Simulation summary

compound & space group & case & functional & mean atomic volume [Å^3/atom] & expt. \\
\hline
lanthanum copper oxysulfide & P4/nmm & - & PET-OMAD-S (machine-learned potential) & 16 & volume = 17.00 Å³/atom (diffraction) \\
WInO₂ & R3̄m & - & GGA-PBEsol & 13 & - \\
PdPt2Ni9 & Cmmm & - & EAM (force field) & 12 & - \\
NiAgAl2 & R3m & +1.5% biaxial strain in the (0001) plane & PW91 & 15 & - \\
ordered Mg₀.₅Zn₀.₅O & Cm & - & GGA-PBE & 12 & - \\
Nb₂ScYO₈ & P2 & (001) plane strained biaxially by +1.5% & GGA-PBEsol & 12 & - \\
ordered AlP₀.₅As₀.₅ & R3m & (0001) plane strained biaxially by +0.5% & GGA-PBEsol & 22 & - \\
AlB₂P₂Sb & P3m1 & - & GGA-PBEsol & 17 & - \\
Hf₂N₂O & P2 & - & SevenNet-l3i5+D3(BJ) (machine-learned potential) & 12 & - \\
CuMgH₃F & Amm2 & - & r²SCAN & 10 & - \\
Pb3ZrHf2O9 & Amm2 & - & GGA-PBEsol & 14 & - \\
ZnCd₂Te₃ & P3m1 & - & PET-OMat-S (machine-learned potential) & 34 & - \\
TaNbO5 & Pm & +1.5% uniaxial strain along [001] & MACE-MPA-0 (machine-learned potential) & 14 & - \\
V₂Ti₂CN & C2/m & (001) plane strained biaxially by -0.5% & GFN1-xTB (tight binding) & 11 & - \\
hexagonal titanium diboride & - & under 8 GPa pressure & CHGNet 0.3.0 (machine-learned potential) & 8 & TiB2 (P6/mmm) at ambient pressure: volume = 8.55 Å³/atom (diffraction) \\
CeBC & I4mm & - & GGA-PBEsol & 15 & - \\
Nb₂TiCN₂ & I4mm & +1.6% uniaxial deformation along [001] & GGA-PBE & 11 & - \\
layered α-lithium aluminum oxide & - & (0001) plane strained biaxially by -1.2% & PBEsol+D3 & 8 & unstrained LiAlO2 (P41212): volume = 10.43 Å³/atom (345 K, diffraction) \\
Ni₂PtFe & R3̄m & - & PET-OMat-S (machine-learned potential) & 13 & - \\
GeSiCSn & Cm & (001) plane strained biaxially by +1.5% & PET-MAD-S 1.6 (machine-learned potential) & 19 & - \\
YSeH & P6̄m2 & +1.2% uniaxial deformation along [112̄0] & r2SCAN+rVV10 & 17 & - \\
CdSiAsCl & P3m1 & under 4 GPa pressure & vdW-DF-C09 & 23 & - \\
tetragonal PbTiO3 & P4mm & at 8 GPa & LDA & 11 & PbTiO3 (P4mm) at ambient pressure: volume = 12.66 Å³/atom (90 K, diffraction) \\
CuPt-ordered InAs₀.₅Sb₀.₅ & - & - & LDA & 31 & - \\
AlGa₂As₃ & R3 & - & PBE+D3(BJ) & 23 & - \\
VNbTi₂Si₄ & Pmm2 & - & GGA-PBE & 15 & - \\
Zr₃Ge₃N₈ & R3 & - & PET-OMat-S+D3(BJ) (machine-learned potential) & 13 & - \\
SnPbSSe & Pmm2 & - & LDA & 25 & - \\
ordered Mg₀.₂₅Cd₀.₂₅Zn₀.₅S & Pm & - & PET-OMAD-S (machine-learned potential) & 21 & - \\
Zr₂HfCo₆Si₆ & C2/m & +0.75% uniaxial deformation along [100] & GGA-PBE & 14 & - \\
sodium zinc orthosilicate & Pc & (001) plane strained biaxially by +1.2% & r²SCAN & 13 & unstrained Na2ZnSiO4 (Pc): volume = 12.51 Å³/atom (diffraction) \\
AlGa₂PAs₂ & I4̄m2 & (001) plane strained biaxially by +2% & PET-MAD-S 1.6 (machine-learned potential) & 22 & - \\